DFT results

Within PBEsol+U, TiRuO3 (#161) is found to have a calculated direct band gap of 0.724 eV.
TaRh (#129) was studied in rSCAN (remark: doubtful: it includes the strain energy of another functional's geometry), where its enthalpy of formation equals -0.5 eV atom⁻¹.
Within WC, orthorhombic tridymite (SiO2) (C2221) (-2% uniaxial strain along [100]) is found to have a calculated direct band gap of 6.006 eV. As measured, unstrained SiO2 (P42/mnm) has an optical gap of 8.75 eV (single crystal, 290 K, optical absorption threshold).
Within r2SCAN, Ti3Sn (#221) (-0.8% biaxial strain parallel to (001)) (remark: doubtful: the average over energy may be far from the value at the Fermi level itself, and can even change the other way) is found to have a density of states N(E) averaged over approximately EF ± 0.2 eV of 1.213 states/eV per atom.
PbBe2ZnSe4 (#6) was studied in r2SCAN, where its atomic volume equals 22 Å^3/atom.
CaMg2AsSb (#156) was studied in PBEsol, where its GH equals 31.37 GPa, its E_Hill equals 77.05 GPa, its C11 equals 90.79 GPa, its C12 equals 33.15 GPa and its C13 equals 25.54 GPa.
Within PBEsol, TiAg5 (#123) is found to have a net spin moment of 0.1 Bohr magnetons per atom.
HgMg2Te3 (Imm2) was studied in PBEsol (remark: doubtful), where its static k value equals 11.